formula, space group, case, theory, remark, result, measured
Ag2Zn3Tl3, R32, -, r²SCAN+SOC, -, density of states within about 0.2 eV of the Fermi level 0.341 states/eV per atom, -
CoPdNi4, C2/m, "+3% uniaxial deformation along [100], cell otherwise fixed", DFT-r2SCAN, -, "density of states within about 0.2 eV of the Fermi level 0.944 states/eV per atom; spin polarisation near the Fermi level -70.02 %; largest spin moment on one atom 2.072 μB; energy relative to the unstrained cell 8.211 meV/atom; uniaxial stress, positive in tension 7.552 GPa", -
Co2InGe, Fm-3m, -, DFT-PBEsol, -, density of states within about 0.2 eV of the Fermi level 0.445 states/eV per atom; mean Fermi velocity 4.577 10⁵ m/s; spin polarisation near the Fermi level 18.78 %; shear modulus (Hill average) 14.45 GPa; Young's modulus (Hill average) 42.10 GPa; elastic constant C11 229.6 GPa, -
NbIr2Al5, I4/mmm, using the NbNi2Al5 cell parameters, DFT (LDA), -, density of states within about 0.2 eV of the Fermi level 0.119 states/eV per atom, -
GdAu2Pb, Fm-3m, -, DFT-r2SCAN, -, density of states within about 0.2 eV of the Fermi level 0.390 states/eV per atom; mean Fermi velocity 9.069 10⁵ m/s; spin polarisation near the Fermi level -8.99 %; shear modulus (Hill average) 17.37 GPa; Young's modulus (Hill average) 48.87 GPa; elastic constant C11 95.57 GPa, -
Ru3Al2Si, Cmmm, +1.5% biaxial strain in the (100) plane, DFT-PBEsol, -, "density of states within about 0.2 eV of the Fermi level 0.601 states/eV per atom; energy relative to the unstrained cell 7.388 meV/atom; mean in-plane stress, positive in tension 6.315 GPa", -
MoWCo4Ni2, Cmmm, +1.2% biaxial strain in the (010) plane, HSE12+SOC, -, density of states within about 0.2 eV of the Fermi level 0.331 states/eV per atom, -
HfRuGe, P-6m2, -, revTPSS, -, density of states within about 0.2 eV of the Fermi level 0.660 states/eV per atom; mean Fermi velocity 4.604 10⁵ m/s, -
Ge3Se4, C2/m, -, DFT-PBEsol, -, density of states within about 0.2 eV of the Fermi level 0.345 states/eV per atom, -
Fe7Pt, P4/mmm, -, WC, -, density of states within about 0.2 eV of the Fermi level 0.634 states/eV per atom; spin polarisation near the Fermi level -20.52 %; largest spin moment on one atom 2.684 μB, -
FePdS2, P-6m2, "ε_[0001] = -2%, uniaxial", OFR2, -, density of states within about 0.2 eV of the Fermi level 0.779 states/eV per atom; mean Fermi velocity 2.610 10⁵ m/s; spin polarisation near the Fermi level -24.88 %; largest spin moment on one atom 0.963 μB, -
Ge3SSe3Te2, P3m1, -1.2% biaxial strain in the (0001) plane, mBEEF, -, density of states within about 0.2 eV of the Fermi level 0.508 states/eV per atom, -
CoPd, Pmma, -, MS2, -, density of states within about 0.2 eV of the Fermi level 0.628 states/eV per atom; mean Fermi velocity 4.127 10⁵ m/s; spin polarisation near the Fermi level -57.02 %; largest spin moment on one atom 2.017 μB, "CoPd (alloy, Fm-3m): ordered moment = 2 μB (for Co, neutron diffuse scattering)"
cubic SrNbO3, -, -, rSCAN, -, density of states within about 0.2 eV of the Fermi level 0.245 states/eV per atom, -
MoCu5, P-62m, using the MoPd5 cell parameters, MS-B86bl, -, density of states within about 0.2 eV of the Fermi level 0.650 states/eV per atom, -
CsCl-type CoGa, -, under 20 GPa, DFT-HSE06, -, density of states within about 0.2 eV of the Fermi level 0.245 states/eV per atom; mean Fermi velocity 4.167 10⁵ m/s, -
Ti3Ga4, Immm, -, DFT-r2SCAN, -, density of states within about 0.2 eV of the Fermi level 0.488 states/eV per atom, -
AuCuSb, F-43m, -, DFT (LDA), -, density of states within about 0.2 eV of the Fermi level 0.321 states/eV per atom; mean Fermi velocity 9.757 10⁵ m/s, -
Pd7Pb, Fm-3m, under 6 GPa, r²SCAN+SOC, -, density of states within about 0.2 eV of the Fermi level 1.094 states/eV per atom, -
Co2AlSi2, P-3m1, -3% (0001) biaxial strain, DFT-PBEsol, -, "density of states within about 0.2 eV of the Fermi level 0.260 states/eV per atom; energy relative to the unstrained cell 27.09 meV/atom; mean in-plane stress, positive in tension -12.35 GPa", -
antiperovskite Cu4N, Pm-3m, -, revTPSS, -, density of states within about 0.2 eV of the Fermi level 0.336 states/eV per atom, -
Zr2PbP, P6_3/mmc, "-1.5% biaxial strain parallel to (10-10), zero out-of-plane strain", DFT-r2SCAN, "doubtful: the average over energy may be far from the value at the Fermi level itself, and can even change the other way", density of states within about 0.2 eV of the Fermi level 0.707 states/eV per atom, -
Fe4Pd3Pt2, Imm2, -, DFT-r2SCAN, -, density of states within about 0.2 eV of the Fermi level 0.643 states/eV per atom; spin polarisation near the Fermi level -51.88 %; largest spin moment on one atom 3.302 μB, -
LaPdCuZn, R3m, -, r²SCAN+rVV10, -, density of states within about 0.2 eV of the Fermi level 0.572 states/eV per atom; mean Fermi velocity 5.189 10⁵ m/s, -